Computed values

formula, symmetry, case, method, remark, result, experiment
BeZn3Te4 (beryllium zinc telluride), #156, "substitutional Cl on the Te site (site 3 of 4), sublattice concentration 1/16", r2SCAN, "doubtful: the moment doesn't fit the electron count, so bands are partly filled on this k-mesh", net spin moment of the cell 0.555 μB; largest spin moment on one atom 0.052 μB, -
SrPb2F6, Immm, "neutral Sr interstitial, 36-atom cell, from the pure elements", OFR2, doubtful: it includes the strain energy of another functional's geometry, formation energy -1.15 eV, -
Y2SnN (yttrium tin nitride), #194, "substitutional O on the N site, sublattice concentration 1/8", HSE06, -, substitution energy -2.12 eV, -
Ag2PdO2 (silver palladium oxide), #12, "(110) slab, film 8.5 angstroms in thickness", r2SCAN+rVV10, -, calculated band gap 0.26 eV, -
SrCa2Mg3O6 (strontium calcium magnesium oxide), #12, -, PBEsol, -, hole mass (harmonic mean over directions) 0.855 m_e; energy of mixing from SrCa5O6 and SrMg5O6 in the C2/m structure 52.58 meV/atom, -
Mg2Y2Pd8SnPb3, #8, -, SevenNet-0 (machine-learned potential), -, bulk modulus 89 GPa, -
intermetallic W2PtPd3, -, "(110)-oriented film, ~9 Å thick, indexed on the ordered crystal's axes", optB86b-vdW, -, work function 5.31 eV, -
intermetallic MgLaCu2, -, "(10-10)-oriented film, ca. 8 Å thick", LDA, -, work function 3.32 eV, -
intermetallic Ta5Fe, #123, "(110) slab, film 6.7 angstroms in thickness", vdW-DF-cx, doubtful: it includes the strain energy of another functional's geometry, surface energy 3.06 J/m², -
spinel Mg2VO4, -, "substitutional Li on the vanadium site, Li doping level: 12.5%", PBEsol+DMFT, -, largest lasting moment of a d shell in the paramagnet 0.974 μB; largest instantaneous moment of a d shell 1.558 μB, -
CuTa2O6 (copper tantalum oxide), #2, "(100) slab, film 10.9 angstroms in thickness", HSE06, not the ground state, surface energy 0.82 J/m², -
Al2CO, #122, "(110) slab, film 9.4 angstroms in thickness", r2SCAN, -, surface energy 2.06 J/m², -
intermetallic V7Al, #166, "substitutional Zn on the Al site, sublattice concentration 1/4", PBEsol, -, substitution energy 0.53 eV, -
intermetallic MgPd2, #62, "(001) slab, film 16.2 angstroms in thickness", MGGAC, -, density of states within about 0.2 eV of the Fermi level 0.335 states/eV per atom, -
YSc2N3 (yttrium scandium nitride), #63, "(100) slab, film 11.4 angstroms in thickness", HSE06, -, calculated smallest direct gap 1.908 eV, -
intermetallic Ta12V, #166, "neutral Ta-site vacancy (16-fold site), cell size N_atoms = 52", r2SCAN, -, mean outward shift of the defect site's first shell of neighbours 0.038 Å; largest shift of a host atom 0.177 Å, -
intermetallic Ti3RuPd4, #123, "(110) slab, film 4.5 angstroms in thickness", BEEF-vdW, -, calculated band gap 0.00 eV, -
intermetallic Sr4CaAl9, #166, "substitutional Ga on the Al site (site 1 of 3), Ga doping level: 11.1%", optB88-vdW, -, density of states within about 0.4 eV of the Fermi level 0.462 states/eV per atom, -
intermetallic NiAuSn2, #59, -, r2SCAN, -, formation energy -0.12 eV per atom, -
intermetallic YNi4Zn8, #12, "substitutional Pd on the Ni site, sublattice concentration 1/8", SevenNet-0 (machine-learned potential), -, substitution energy -0.53 eV, -
open-framework Si (Si24), -, -, r2SCAN, -, volume 21.7 Å³ per atom, Si (Fd-3m): volume 20.02 Å³/atom (diffraction)
NbVGe2Sb2, #99, "neutral antisite vanadium on the Nb sublattice, cell size N_atoms = 24", r2SCAN+D3(BJ), -, density of states within about 0.4 eV of the Fermi level 0.283 states/eV per atom, -
Cu2Sb-type MnAlGe, -, "substitutional Ga on the Ge site, sublattice concentration 1/8", PBEsol, -, density of states within about 0.4 eV of the Fermi level 0.503 states/eV per atom; spin polarisation near the Fermi level -24.97 %; net spin moment of the cell 15.51 μB; largest spin moment on one atom 1.940 μB, -
W3Mo4, I4/mmm, "neutral Mo vacancy (site 2 of 2), 35-atom cell, Mo-rich", HSE06, doubtful: it includes the strain energy of another functional's geometry, formation energy 4.02 eV, -